Calculated properties

According to DFT-r2SCAN, scandium titanium iridium oxide (Sc17TiIr6O36) (space group P1, no. 1) has a cell volume per atom of 12 Å³/atom.
At the DFT-r2SCAN level, yttrium nickel gallium silicide (Y2NiGaSi5) (space group Amm2, no. 38) shows a cell volume per atom of 18 Å³/atom.
At the DFT-PBEsol level, the Sc-Ru compound Sc2Ru (space group Fd-3m, no. 227) shows a cell volume per atom of 18 Å³/atom.
According to DFT-r2SCAN, Y3Sc5O12 (space group Ia-3d) has a cell volume per atom of 13 Å³/atom.
Experimentally, BeSO4 (I-4) has a volume of 11.59 Å³/atom (diffraction). At the DFT-HSE06 level, α-beryllium sulfate shows a cell volume per atom of 12 Å³/atom.
According to DFT-PBEsol, the Mn-Pd compound Mn11Pd21 (space group P4/mmm, no. 123) has a cell volume per atom of 14 Å³/atom.
According to r²SCAN+rVV10, YNbSi (space group P4/nmm) has a cell volume per atom of 21 Å³/atom.
As measured, LuVO4 (I41/amd) has a volume of 12.80 Å³/atom (298 K, diffraction). At the DFT-r2SCAN level, zircon lutetium orthovanadate shows a cell volume per atom of 13 Å³/atom.